DFT results

When YScSi2O7 (C2) is calculated with HSE06 hybrid DFT, the computed bandgap is 6.8 eV.

We ran PET-OMat-S (machine-learned potential) on CdSnS2 (R-3m) and found that its ΔHf is -0.5 eV/atom.

We ran DFT (PBEsol) on Pb3Sn2O7 (I4/mmm) (under 10 GPa) and found that its volume change is -5.987 %.

We ran DFT (PBE) on HfO2 (P42/mnm) (on the lattice of VO2) and found that its average nearest-neighbor distance is 1.923 angstrom and its average distance from the Hf site to its 6 nearest neighbors is 1.935 angstrom.

When a sheet of ordered WS0.5Se1.5 (uniaxially strained in-plane by +3%, normal to a shortest lattice vector) is calculated with PW91 (remark: doubtful), the mh* (harmonic average over directions) is 0.422 m0.

When ThRu2Ge2 (I4/mmm) (+1.6% [110] uniaxial strain, lateral dimensions fixed) is calculated with PET-OMat-S (machine-learned potential), the energy relative to the unstrained structure is 4.269 meV atom⁻¹ and the axial stress under uniaxial loading (tensile positive) is 4.455 GPa.

When LiAgIn2Te4 (I-4) is calculated with DFT (PBEsol), the mh* (harmonic average over directions) is 0.229 m0.

We ran PBE+D3(BJ) on BiTe (R-3m) and found that its ΔHf is -0.1 eV/atom. In the lab, BiTe (P-3m1) shows a formation enthalpy of -34 kJ/mol (298 K, EMF of concentration cells).

We ran LAK on AgSn (P6_3/mmc) and found that its D(E) averaged from about 0.2 eV below to about 0.2 eV above EF is 0.400 states/eV per atom.

When Mg3Fe3As4 (P-43m) is calculated with DFT (PBE) (remark: not the ground state; doubtful), the D(E) averaged from about 0.2 eV below to about 0.2 eV above EF is 0.564 states/eV per atom.

We ran HSE06 hybrid DFT on ScCu2GaO4 (P-3m1) (-1.5% (0001) biaxial strain) and found that its computed bandgap is 2.4 eV.

When RuCoIr2Si8 (P2/m) is calculated with r2SCAN meta-GGA, the D(E) averaged from about 0.4 eV below to about 0.4 eV above EF is 0.373 states/eV per atom.